{"compound": "brucite-type H₂FeO₂", "experimental value": "ordered moment 3.5 μB (for Fe, 10 K, neutron powder diffraction)", "method": "rVV10", "elastic stiffness constant C44 [GPa]": 27.21, "largest local magnetic moment (spin contribution) [μ_B]": 3.611, "Poisson's ratio (Hill)": 0.267}
{"compound": "Cd₂Zn₂S₃Te", "space_group": "P3m1, no. 156", "method": "Stillinger-Weber (force field)", "elastic stiffness constant C44 [GPa]": 26.86, "Poisson's ratio (Hill)": 0.334, "longitudinal wave speed c_L in a polycrystal [km s⁻¹]": 5.030, "polycrystalline transverse sound velocity [km s⁻¹]": 2.513, "Debye temperature from elastic wave velocities [K]": 290.8}
{"compound": "CuGe₃Se₃Te", "space_group": "P4/mmm, no. 123", "method": "MACE-MPA-0 (machine-learned potential)", "elastic stiffness constant C44 [GPa]": 20.94, "Poisson's ratio (Hill)": 0.276, "longitudinal wave speed c_L in a polycrystal [km s⁻¹]": 4.128, "polycrystalline transverse sound velocity [km s⁻¹]": 2.296, "Debye temperature from elastic wave velocities [K]": 270.6}
{"compound": "Co₆PtMn", "space_group": "P4/mmm, no. 123", "method": "SevenNet-0 (machine-learned potential)", "elastic stiffness constant C44 [GPa]": 70.37, "Poisson's ratio (Hill)": 0.353, "longitudinal wave speed c_L in a polycrystal [km s⁻¹]": 4.695, "polycrystalline transverse sound velocity [km s⁻¹]": 2.235, "Debye temperature from elastic wave velocities [K]": 330.5}
{"compound": "HfZr₂Ti₃N₆", "space_group": "P3m1, no. 156", "method": "SevenNet-0 (machine-learned potential)", "elastic stiffness constant C44 [GPa]": 153.8, "Poisson's ratio (Hill)": 0.320, "longitudinal wave speed c_L in a polycrystal [km s⁻¹]": 7.433, "polycrystalline transverse sound velocity [km s⁻¹]": 3.827, "Debye temperature from elastic wave velocities [K]": 576.0}
{"compound": "La₂PbHfO₆", "space_group": "R3̄, no. 148", "method": "SevenNet-l3i5 (machine-learned potential)", "elastic stiffness constant C44 [GPa]": 37.53, "Poisson's ratio (Hill)": 0.310, "longitudinal wave speed c_L in a polycrystal [km s⁻¹]": 4.436, "polycrystalline transverse sound velocity [km s⁻¹]": 2.327, "Debye temperature from elastic wave velocities [K]": 303.1}
{"compound": "Cd₆S₄SeTe", "space_group": "P3m1, no. 156", "method": "SevenNet-0 (machine-learned potential)", "elastic stiffness constant C44 [GPa]": 11.63, "Poisson's ratio (Hill)": 0.367, "longitudinal wave speed c_L in a polycrystal [km s⁻¹]": 3.593, "polycrystalline transverse sound velocity [km s⁻¹]": 1.647, "Debye temperature from elastic wave velocities [K]": 181.2}
{"compound": "AuInTeSe", "space_group": "R3m, no. 160", "method": "PET-OMAD-S (machine-learned potential)", "elastic stiffness constant C44 [GPa]": 24.99, "Poisson's ratio (Hill)": 0.354, "longitudinal wave speed c_L in a polycrystal [km s⁻¹]": 3.277, "polycrystalline transverse sound velocity [km s⁻¹]": 1.559, "Debye temperature from elastic wave velocities [K]": 181.7}
{"compound": "MgZn₄S₄Se", "space_group": "R3m, no. 160", "method": "PET-MAD-S 1.6 (machine-learned potential)", "elastic stiffness constant C44 [GPa]": 24.80, "Poisson's ratio (Hill)": 0.310, "longitudinal wave speed c_L in a polycrystal [km s⁻¹]": 5.232, "polycrystalline transverse sound velocity [km s⁻¹]": 2.747, "Debye temperature from elastic wave velocities [K]": 332.5}
{"compound": "Li₃Zn", "space_group": "Fm3̄m, no. 225", "method": "PBE+D4", "elastic stiffness constant C44 [GPa]": 21.41, "Poisson's ratio (Hill)": 0.322}
{"compound": "Ga₇N₆As", "space_group": "R3m, no. 160", "method": "PET-OMAD-S (machine-learned potential)", "elastic stiffness constant C44 [GPa]": 48.35, "Poisson's ratio (Hill)": 0.324, "longitudinal wave speed c_L in a polycrystal [km s⁻¹]": 6.091, "polycrystalline transverse sound velocity [km s⁻¹]": 3.111, "Debye temperature from elastic wave velocities [K]": 445.7}
{"compound": "GeSi₅C₅Sn", "space_group": "P3m1, no. 156", "method": "MACE-MPA-0 (machine-learned potential)", "elastic stiffness constant C44 [GPa]": 71.67, "Poisson's ratio (Hill)": 0.278, "empirically predicted hardness H_V [GPa]": 11.29, "longitudinal wave speed c_L in a polycrystal [km s⁻¹]": 7.557, "polycrystalline transverse sound velocity [km s⁻¹]": 4.191, "Debye temperature from elastic wave velocities [K]": 595.1}
{"compound": "Cd₂AsI", "space_group": "R3m, no. 160", "method": "PET-OMat-S+D3(BJ) (machine-learned potential)", "elastic stiffness constant C44 [GPa]": 1.52, "Poisson's ratio (Hill)": 0.381, "longitudinal wave speed c_L in a polycrystal [km s⁻¹]": 2.532, "polycrystalline transverse sound velocity [km s⁻¹]": 1.109, "Debye temperature from elastic wave velocities [K]": 116.2}
{"compound": "rhombohedral Sb₂Se₃", "method": "PBE+D3(BJ)", "elastic stiffness constant C44 [GPa]": 30.91}
{"compound": "TiLi₂Al", "space_group": "Fm3̄m, no. 225", "method": "GGA-PBEsol", "elastic stiffness constant C44 [GPa]": 77.02, "Poisson's ratio (Hill)": 0.185, "longitudinal wave speed c_L in a polycrystal [km s⁻¹]": 7.092, "polycrystalline transverse sound velocity [km s⁻¹]": 4.410, "Debye temperature from elastic wave velocities [K]": 593.9}
{"compound": "HfTaCSi", "space_group": "R3m, no. 160", "method": "MACE-MPA-0 (machine-learned potential)", "elastic stiffness constant C44 [GPa]": 50.57, "Poisson's ratio (Hill)": 0.331, "longitudinal wave speed c_L in a polycrystal [km s⁻¹]": 4.539, "polycrystalline transverse sound velocity [km s⁻¹]": 2.282, "Debye temperature from elastic wave velocities [K]": 310.9}
{"compound": "face-centered cubic Ru", "experimental value": "Ru (P63/mmc): longitudinal speed of sound 6530 m/s; Ru (hcp, P63/mmc): Poisson's ratio 0.25 (298 K, annealed), transverse speed of sound 3740 m/s; Ru (hexagonal, P63/mmc): Debye temperature 600 K (approximate)", "method": "DFT-LDA", "elastic stiffness constant C44 [GPa]": 286.2, "Poisson's ratio (Hill)": 0.251, "longitudinal wave speed c_L in a polycrystal [km s⁻¹]": 7.138, "polycrystalline transverse sound velocity [km s⁻¹]": 4.116, "Debye temperature from elastic wave velocities [K]": 576.6}
{"compound": "Ta3Mo3Ga2C4", "space_group": "P3m1", "method": "PET-OMat-S (machine-learned potential)", "elastic stiffness constant C44 [GPa]": 146.3}
{"compound": "ScVHg", "space_group": "I4mm, no. 107", "method": "PET-OMat-S (machine-learned potential)", "remark": "not the ground state", "elastic stiffness constant C44 [GPa]": 60.09, "Poisson's ratio (Hill)": 0.337, "longitudinal wave speed c_L in a polycrystal [km s⁻¹]": 3.972, "polycrystalline transverse sound velocity [km s⁻¹]": 1.968, "Debye temperature from elastic wave velocities [K]": 245.7}
{"compound": "Mg₂SSe", "space_group": "P4̄m2, no. 115", "method": "SevenNet-0 (machine-learned potential)", "elastic stiffness constant C44 [GPa]": 26.14, "Poisson's ratio (Hill)": 0.333, "longitudinal wave speed c_L in a polycrystal [km s⁻¹]": 5.289, "polycrystalline transverse sound velocity [km s⁻¹]": 2.648, "Debye temperature from elastic wave velocities [K]": 302.3}
{"compound": "HgBe₂SeTe₂", "space_group": "I4̄m2, no. 119", "method": "WC", "remark": "doubtful", "elastic stiffness constant C44 [GPa]": 36.45, "Poisson's ratio (Hill)": 0.318, "longitudinal wave speed c_L in a polycrystal [km s⁻¹]": 4.006, "polycrystalline transverse sound velocity [km s⁻¹]": 2.070, "Debye temperature from elastic wave velocities [K]": 240.4}
{"compound": "PdNiGeSi", "space_group": "P4mm, no. 99", "method": "SevenNet-0 (machine-learned potential)", "elastic stiffness constant C44 [GPa]": 17.28, "Poisson's ratio (Hill)": 0.440}
{"compound": "face-centered cubic Rh", "experimental value": "C44 184 GPa (fcc, 300 K), Poisson's ratio 0.26 (fcc), longitudinal speed of sound 6190 m/s (fcc, 293 K), transverse speed of sound 3465 m/s (polycrystal, 293 K), Debye temperature 480 K (0 K)", "method": "r²SCAN", "elastic stiffness constant C44 [GPa]": 188.5, "Poisson's ratio (Hill)": 0.260, "longitudinal wave speed c_L in a polycrystal [km s⁻¹]": 6.286, "polycrystalline transverse sound velocity [km s⁻¹]": 3.581, "Debye temperature from elastic wave velocities [K]": 492.4}
{"compound": "GeSiO₄", "space_group": "I4̄, no. 82", "method": "SevenNet-0 (machine-learned potential)", "elastic stiffness constant C44 [GPa]": 23.29, "Poisson's ratio (Hill)": 0.133, "longitudinal wave speed c_L in a polycrystal [km s⁻¹]": 4.447, "polycrystalline transverse sound velocity [km s⁻¹]": 2.894, "Debye temperature from elastic wave velocities [K]": 374.5}
{"compound": "Cd₂AsBr", "space_group": "P3m1, no. 156", "method": "PET-OMat-S+D3(BJ) (machine-learned potential)", "remark": "doubtful: the cell is unstable against strain in DFT", "elastic stiffness constant C44 [GPa]": 3.14, "Poisson's ratio (Hill)": 0.379, "longitudinal wave speed c_L in a polycrystal [km s⁻¹]": 2.772, "polycrystalline transverse sound velocity [km s⁻¹]": 1.222, "Debye temperature from elastic wave velocities [K]": 130.7}
{"compound": "chalcopyrite ZnGeAs₂", "space_group": "I4̄2d, no. 122", "experimental value": "transverse speed of sound 2.73 km/s, Debye temperature 263 K (from elastic constants)", "method": "PET-OMat-S (machine-learned potential)", "elastic stiffness constant C44 [GPa]": 47.47, "Poisson's ratio (Hill)": 0.230, "longitudinal wave speed c_L in a polycrystal [km s⁻¹]": 4.606, "polycrystalline transverse sound velocity [km s⁻¹]": 2.728, "Debye temperature from elastic wave velocities [K]": 313.8}
{"compound": "bcc Mo", "experimental value": "C44 109 GPa (body-centered cubic, quoted earlier experiment)", "method": "r²SCAN", "elastic stiffness constant C44 [GPa]": 107.0}
{"compound": "beta-WSi₂", "experimental value": "WSi2 (I4/mmm): Poisson's ratio 0.14, Debye temperature 715 K", "method": "GGA-PBEsol", "elastic stiffness constant C44 [GPa]": 144.3, "Poisson's ratio (Hill)": 0.227, "longitudinal wave speed c_L in a polycrystal [km s⁻¹]": 6.689, "polycrystalline transverse sound velocity [km s⁻¹]": 3.978, "Debye temperature from elastic wave velocities [K]": 552.6}
{"compound": "alpha-Al", "experimental value": "C44 28.4 GPa (cubic, single crystal)", "method": "GGA-PBE", "elastic stiffness constant C44 [GPa]": 35.69}
{"compound": "Fe₆PtGa", "space_group": "P4/mmm, no. 123", "method": "PET-OMat-S (machine-learned potential)", "elastic stiffness constant C44 [GPa]": 94.31}
{"compound": "Hf₃Zr₂B₄N", "space_group": "R3m, no. 160", "method": "SevenNet-l3i5 (machine-learned potential)", "elastic stiffness constant C44 [GPa]": 139.4, "Poisson's ratio (Hill)": 0.294, "longitudinal wave speed c_L in a polycrystal [km s⁻¹]": 5.849, "polycrystalline transverse sound velocity [km s⁻¹]": 3.160, "Debye temperature from elastic wave velocities [K]": 437.3}
{"compound": "SnWTe₈", "space_group": "P422, no. 89", "method": "PET-OMat-S (machine-learned potential)", "elastic stiffness constant C44 [GPa]": 1.79}